Simulation summary

| crystal | symmetry | system | method | remark | result | experiment |
|---|---|---|---|---|---|---|
| chromium sulfide bromide | #59 | freestanding sheet, 2 layers thick | rev-vdW-DF2 | - | calculated bandgap energy 0.34 eV | CrSBr (Pmmn): optical gap 1.32 eV (film, 15 layers, 4 K, micro-photoluminescence) |
| ordered ZrS0.5SeTe0.5 | #156 | - | HSEsol | - | calculated largest Eg near the Fermi energy 0.308 eV; calculated E_LUMO − E_HOMO 0.308 eV | - |
| Ge5Si7 | #1 | In incorporated on the Ge sublattice (site 5 of 5), 1/10 substitution | DFT-PBEsol | doubtful | substitutional energy 1.16 eV | - |
| Mn2GaAl | Pmmm | - | WC | - | DOS at EF 0.514 states/eV per atom; spin polarization around the Fermi energy -32.25 %; highest spin magnetic moment among all atomic sites 2.359 Bohr magnetons | - |
| titanium dioxide(B) | - | (100)-oriented surface, 5.8 Å thick | DFT (LDA) | - | average nearest-neighbor distance 1.821 Å; extent of the slab's atomic coordinates along the surface normal 4.044 Å; shortest interatomic contact 1.768 Å | - |
| FeB-type TiSi | Pnma | neutral Si vacancy, 32-atom cell | DFT-r2SCAN | - | electronic DOS in a window of about ±0.4 eV centered on the Fermi energy 0.523 states/eV per atom | - |
| Al2Si2O7(001) | #15 | 8.8 Å thick | DFT-PBE | doubtful: it includes the strain energy of another functional's geometry | surface energy 1.39 J/m² | - |
| Ni2PAs | C2/m | (010) surface, 3.5 Å film | DFT-PBEsol | - | surface energy 0.79 J/m² | - |
| Al2CS | #160 | - | PW91 | - | directional harmonic mean hole mass ⟨1/mh*⟩⁻¹ 0.489 m_e | - |
| orthorhombic tridymite (silica) | #20 | (110)-oriented surface, 4.4 Å thick | PBE0@PBE | - | calculated min. direct gap 8.108 eV | bulk SiO2 (P42/mnm): optical gap 8.75 eV (single crystal, 290 K, optical absorption threshold) |
| cobalt aluminide(11-20) | #187 | 8.1 Å thick | DFT-PBEsol | - | net magnetization 0.31 μ_B/atom | - |
| α-gallium(010) | - | 3.8 Å thick | DFT (LDA) | - | electron work function 4.21 eV | Ga (Cmce): work function 4.35 eV (polycrystal, 273 K, photoemission) |
| Al | Fm-3m | (111) surface, 18.7 Å film | PET-MAD-S 1.6 (machine-learned potential) | - | surface energy 1.01 J/m² | Al (Fm-3m): mean surface energy 0.98 J/m² (crystal-vapor) |
| PdZn3 | P-6m2 | neutral Zn vacancy (next to 12 Zn), 36-atom cell | DFT-r2SCAN | - | mean outward displacement of first-shell atoms from the defect site -0.041 Å; maximum atomic displacement in the host lattice 0.059 Å | - |
| InAl2GaAs3Sb | Cm | - | DFT-PBEsol | - | formation enthalpy -0.24 eV atom⁻¹ | - |
| o-zirconium ruthenium phosphide(010) | - | 7.7 Å thick | DFT-PBEsol | - | electron work function 4.17 eV | - |